First-principles data

| Formula | Space group | System | Theory | Remark | Volume [Å³/atom] | expt. |
|---|---|---|---|---|---|---|
| hexagonal LaTeF | P-6m2 | - | PET-OMAD-S (machine-learned potential) | - | 24 | - |
| Mg2ScPd3 | P4/mmm | +1.5% uniaxial strain along [110] | PBEsol | - | 16 | - |
| orthorhombic Pt5Ni | Amm2 | - | PBEsol | - | 14 | - |
| Sc2InN3 | I4/mmm | +2.25% biaxial strain in the (001) plane | r²SCAN | - | 12 | - |
| TaRhCo4 | F-43m | - | HSE06 | doubtful | 13 | - |
| RbAgAlF6 | C2 | - | LDA | - | 16 | - |
| trigonal MgHgS2 | P3m1 | +1.5% strain applied along the [1-100] axis | r²SCAN | - | 24 | - |
| rhombohedral SnCd4S2Te3 | R3m | - | HSE06 | - | 33 | - |
| cubic Sr2Si | Fm-3m | - | revTPSS | - | 37 | Sr2Si (Pnma): volume 33.35 Å³/atom (diffraction) |
| tetragonal Rb2CdF2Cl2 | I4/mmm | - | vdW-DF3-opt2 | - | 23 | - |
| Hf2As2Se | P-3m1 | - | AM05 | - | 22 | - |
| cubic perovskite BaNbO3 | Pm-3m | at 5 GPa | WC | - | 13 | BaNbO3 (Pm-3m) at ambient pressure: volume 13.18 Å³/atom (diffraction) |